Simulation summary

LDA predicts that CaMg2Pt2 (space group I4/mmm, tetragonal) has a volume per atom of 19.6 Å3/atom. HSE06 predicts that Sc2PSe (space group C2/m) has a volume per atom of 19.3 Å3/atom. optPBE-vdW gives HgTe (space group P42/mnm, tetragonal) a volume per atom of 39.5 Å3/atom. Measurements on HgTe (F-43m) find a volume of 33.70 Å³/atom (diffraction). PBEsol gives ordered Cd0.25Zn0.75Te (space group P-4m2, tetragonal) ((001) biaxial strain, ε∥ = +1.6%, ε⊥ = 0) a lowest optical-branch frequency at the BZ center (negative for an imaginary mode) of 38.78 cm-1. PET-OMat-S (machine-learned potential) predicts that IrPtSn4 (space group P4/mmm, tetragonal) has a shear modulus (VRH average) of 25.09 GPa, an E_Hill of 69.18 GPa, an elastic tensor component C11 of 128.0 GPa, an elastic tensor component C12 of 85.70 GPa, an elastic tensor component C13 of 73.28 GPa and an elastic tensor component C33 of 136.2 GPa. r2SCAN+SOC predicts that Mg5ZnS2Te4 (space group P3m1) has an average electron effective mass of 0.22 m₀. PET-OMat-S (machine-learned potential) gives TiRu5Si4 (space group P4/mmm, tetragonal) an elastic tensor component C44 of 76.28 GPa, a Poisson's ratio (Hill) of 0.313, a speed of sound (longitudinal, polycrystalline) of 6.612 km s⁻¹, an isotropic aggregate VS of 3.453 km s⁻¹ and a θD^el of 488.8 K. HSE06 gives LaTi2InC (space group P4/mmm, tetragonal) a lowest optical-branch frequency at the BZ center (negative for an imaginary mode) of -75.76 cm-1. DD-r2SCANH gives ordered Mg0.5Cd0.5S0.25Se0.75 (space group P3m1, trigonal) (+1% biaxial strain parallel to (11-20)) a calculated smallest direct gap of 2.838 eV. PBEsol predicts that ordered LiGaSe1.5Te0.5 (space group C2, monoclinic) has a volume per atom of 24.4 Å3/atom. HSE06 predicts that BaAs3 (space group C2/m) (+0.8% biaxial strain in the (001) plane) has a volume per atom of 28.1 Å3/atom. PBEsol+DMFT predicts that Y2Rh2In (space group Immm, orthorhombic) has a calculated bandgap of 0.00 eV. r2SCAN+rVV10 gives Cd2Ge2BiAs3 (space group C2, monoclinic) an enthalpy of formation of -0.03 eV/atom. LDA predicts that SrCaW2O8 (space group I-4) has a hole effective mass (harmonic mean over directions) of 2.293 m₀. B3LYP predicts that defect chalcopyrite MnGa2Se4 has a lowest optical-branch frequency at the BZ center (negative for an imaginary mode) of 76.82 cm-1. r2SCAN predicts that ordered GeS0.4Se0.6 (space group I4/mmm, tetragonal) has a lowest optical-branch frequency at the BZ center (negative for an imaginary mode) of -142.5 cm-1.